Simulation summary

When half-Heusler ZrCoSb is calculated with HSE, the high-frequency relative permittivity is 15.8, the index of refraction (n) is 3.97, the Δn is 0.000, the sub-gap reflectivity R is 0.357 and the optical polarizability is 11.1 Å³ per formula unit. When chromyl fluoride (P2$_{1}$/c) is calculated with r2SCAN and r2SCAN+rVV10, the high-frequency relative permittivity is 3.03, the ionic part of the relative permittivity is 2.25, the index of refraction (n) is 1.74, the Δn is 0.079, the sub-gap reflectivity R is 0.073 and the optical polarizability is 5.89 Å³ per formula unit. When Sr4GeN4 (C2/c) is calculated with r²SCAN, the high-frequency relative permittivity is 5.77, the ionic part of the relative permittivity is 10.7, the index of refraction (n) is 2.40, the Δn is 0.080, the sub-gap reflectivity R is 0.170 and the optical polarizability is 24.0 Å³ per formula unit. We ran HSE on CaCu$_{2}$O$_{3}$ (Cmmm) and found that its high-frequency relative permittivity is 4.76, its index of refraction (n) is 2.18, its Δn is 0.581, its sub-gap reflectivity R is 0.138 and its optical polarizability is 9.44 Å³ per formula unit. When TlHoS2 (R-3m) is calculated with HSE, the high-frequency relative permittivity is 6.41, the index of refraction (n) is 2.53, the Δn is 0.126, the sub-gap reflectivity R is 0.188 and the optical polarizability is 15.6 Å³ per formula unit. We ran r2SCAN and PBEsol+U on InMo$_{4}$S$_{8}$ (F$\bar{4}$3m) and found that its high-frequency relative permittivity is 10.6, its ionic part of the relative permittivity is 0.96, its index of refraction (n) is 3.26, its Δn is 0.000, its sub-gap reflectivity R is 0.282 and its optical polarizability is 44.7 Å³ per formula unit. We ran r²SCAN on TiSn$_{4}$O$_{10}$ (P$\bar{1}$) and found that its high-frequency relative permittivity is 4.54, its ionic part of the relative permittivity is 13.1, its index of refraction (n) is 2.13, its Δn is 0.148, its sub-gap reflectivity R is 0.130 and its optical polarizability is 22.8 Å³ per formula unit. We ran r²SCAN on β-strontium orthosilicate (P2$_{1}$/c) and found that its high-frequency relative permittivity is 3.07, its ionic part of the relative permittivity is 9.26, its index of refraction (n) is 1.75, its Δn is 0.028, its sub-gap reflectivity R is 0.075 and its optical polarizability is 9.54 Å³ per formula unit. In the lab, it shows a refractive index of 1.756 (at 589 nm, greatest principal value, immersion). When HgZn$_{2}$S$_{3}$ (Fdd2) is calculated with r²SCAN, the high-frequency relative permittivity is 6.40, the ionic part of the relative permittivity is 5.33, the index of refraction (n) is 2.53, the Δn is 0.028, the sub-gap reflectivity R is 0.188 and the optical polarizability is 19.8 Å³ per formula unit. We ran HSE on Li$_{2}$Nb$_{4}$O$_{11}$ (C2/c) and found that its high-frequency relative permittivity is 4.98, its index of refraction (n) is 2.23, its Δn is 0.089, its sub-gap reflectivity R is 0.145 and its optical polarizability is 27.9 Å³ per formula unit. We ran r2SCAN and HSE06 on MgTaF6 (C2/m) (remark: has imaginary modes) and found that its high-frequency relative permittivity is 2.03, its ionic part of the relative permittivity is 3.37, its index of refraction (n) is 1.43, its Δn is 0.003, its sub-gap reflectivity R is 0.031 and its optical polarizability is 7.09 Å³ per formula unit. When CaTiWO$_{6}$ (P$\bar{3}$1c) is calculated with r²SCAN (remark: has imaginary modes), the high-frequency relative permittivity is 4.52, the index of refraction (n) is 2.13, the Δn is 0.441, the sub-gap reflectivity R is 0.130, the optical polarizability is 14.6 Å³ per formula unit and the frequency of the highest polar LO mode is 765 cm^-1.